Calculated properties

We ran LDA on chalcopyrite LiGaTe2 and found that its lattice parameter a is 6.218 Å and its c-axis length is 11.646 Å. In experiments on it, a = 6.338, c = 11.701 Å (chalcopyrite, 300 K, powder XRD).
When CaFeSi2O6 [C2/c] is calculated with HSE06, the elastic tensor component C33 is 258 GPa, the elastic tensor component C44 is 66.7 GPa and the elastic tensor component C66 is 22.0 GPa.
We ran HSE06 on CeWO4Cl [Pc] and found that its calculated bandgap energy is 3.1 eV.
We ran vdW-DF-cx on zircon-type LuPO4 [No. 141] and found that its lattice parameter a is 6.800 Å and its c-axis length is 5.964 Å. Experimentally, LuPO4 (I41/amd) has a = 6.792, c = 5.955 Å (zircon).
When D022 VPt3 [No. 139] is calculated with r2SCAN+D4, the ΔH_f is -0.5 eV per atom. As measured, VPt3 (I4/mmm) has a formation enthalpy of -110 kJ/mol (direct synthesis calorimetry at 1473 K).
We ran optB88-vdW on CsTi3Bi5 [P6/mmm] and found that its total magnetic moment per atom is 0.0 μB/atom.
When δ-Er2S3 [P21/m] is calculated with vdW-DF2, the lattice parameter a is 10.272 Å, the cell length b is 4.069 Å, the c-axis length is 18.011 Å and the lattice angle β is 98.61 °.
We ran rev-vdW-DF2 on Cu2ZnSnS4 [No. 82] and found that its atomic volume is 20 Å^3/atom. In experiments on it, the volume is 20.02 Å³/atom (293 K, diffraction).
When szomolnokite (FeSO4·H2O) [No. 15] is calculated with r2SCAN+U, the atomic volume is 10 Å^3/atom. As measured, it has a volume of 10.10 Å³/atom (113 K, diffraction).
When Ba3Gd2P4S16 [No. 60] is calculated with PBE, the atomic volume is 26 Å^3/atom. When it is measured, the volume is 24.87 Å³/atom (293 K, diffraction).
When La2O2(SO4) [No. 15] is calculated with r2SCAN+rVV10, the atomization energy per atom is 6.20 eV per atom.
We ran BEEF-vdW on Ba4Ga4SnSe12 [P-421c] and found that its atomic volume is 31 Å^3/atom. Experiment gives it a volume of 28.69 Å³/atom (153 K, diffraction).